DFT results

According to DFT-HSE06, Al2PSb in P-4m2 (-1% biaxial strain in the (110) plane) has a calculated minimum direct band gap of 1.183 eV. According to DFT-HSE06, FeAl3 in P42/mnm has a calculated VBM–CBM gap of 0.66 eV. At the r²SCAN+D3(BJ)-ATM level, Na4AuHCl2 in P2/m (remark: without LO-TO splitting) shows a highest optical phonon frequency at Γ of 532 cm-1. When unstrained Li2O (Fm-3m) is measured, the band gap is 8.0 eV (single crystal). At the HISS level, anticotunnite Li2O (-0.5% uniaxial deformation along [010]) shows a calculated VBM–CBM gap of 8.66 eV. According to MACE-MPA-0 (machine-learned potential), CaSb2 in P21/m has a lowest optical phonon frequency at Γ (imaginary shown as negative) of 48.76 cm-1. At the DFT-PBEsol level, MoSe3 in P21/c shows a volume of 21.9 Å³ per atom. At the PET-OMAD-S (machine-learned potential) level, HfTa3CN3 in Pm-3m shows a B0 of 305 GPa. According to DFT-PBEsol, Mg3NSb in Pm-3m (remark: without LO-TO splitting) has a highest optical phonon frequency at Γ of 452 cm-1. According to r²SCAN+rVV10, Ti4CuAg in Cmmm has a volume of 16.0 Å³ per atom. According to PET-OMAD-S (machine-learned potential), ordered Sc0.5In0.25Al0.25N in R3m has a lowest optical phonon frequency at Γ (imaginary shown as negative) of 111.8 cm-1. Measurements on LaNbO4 (C2/c) find a band gap of 4.35 eV (monoclinic fergusonite, powder, UV-vis diffuse reflectance). According to DFT-r2SCAN, monoclinic LaNbO4 has a calculated minimum direct band gap of 4.281 eV. At the DFT-PBEsol level, NaLa2TaS6 in R3 (remark: doubtful) shows an average electron effective mass of 1.31 m0.